| Crystal | Symmetry | Case | experimental value | Method | Poisson's ratio (Voigt–Reuss–Hill average) | Polycrystalline longitudinal sound velocity [km/s] | vt (polycrystal) [km/s] | Elastic-constant Debye temperature TD [K] |
|---|---|---|---|---|---|---|---|---|
| cubic perovskite CsCaBr3 | Pm-3m | - | - | PBEsol | 0.274 | 3.163 | 1.766 | 177.5 |
| B1 scandium(III) nitride | - | - | Debye temperature = 721 K | PBEsol | 0.190 | 9.971 | 6.167 | 906.7 |
| rock-salt calcium monotelluride | - | - | - | LDA | 0.243 | 4.192 | 2.443 | 259.4 |
| CsCl-type IrAl | - | under an applied pressure of 2.5 GPa | - | PBEsol | 0.323 | 5.402 | 2.764 | 389.7 |
| rock-salt titanium(III) nitride | - | - | Poisson's ratio = 0.22, longitudinal speed of sound = 9.4 km/s (Brillouin scattering), transverse speed of sound = 5.72 km/s (Brillouin scattering), Debye temperature = 636 K (B1, calorimetric, computed per mole of metal atoms only, low-temperature specific heat) | PBEsol | 0.229 | 10.12 | 5.996 | 940.2 |
| CsCl-type RbBr | Pm-3m | - | RbBr (Fm-3m): Debye temperature = 135 K (calorimetric); RbBr (NaCl structure, Fm-3m): longitudinal speed of sound = 2.587 km/s (polycrystal, derived from elastic constants and density, VRH average); RbBr (rock salt, Fm-3m): Poisson's ratio = 0.297 (single crystal, 300 K, Hill average of measured single-crystal constants, ultrasonic pulse), transverse speed of sound = 1.387 km/s (single crystal, 295 K, Hill average of single-crystal constants, ultrasonic pulse) | PBEsol | 0.259 | 2.734 | 1.560 | 159.6 |
| CsAu (caesium auride) | Pm3̄m, #221 | +1.2% isotropic strain within the (110) plane | unstrained CsAu (CsCl type, Pm-3m): Debye temperature = 72 K (from Moessbauer data, at 1 bar, Au-197 Moessbauer) | PBEsol | 0.261 | 1.800 | 1.024 | 102.3 |
| IrRhNiAl₃ | P4mm, #99 | - | - | PBEsol | 0.314 | 5.898 | 3.072 | 437.9 |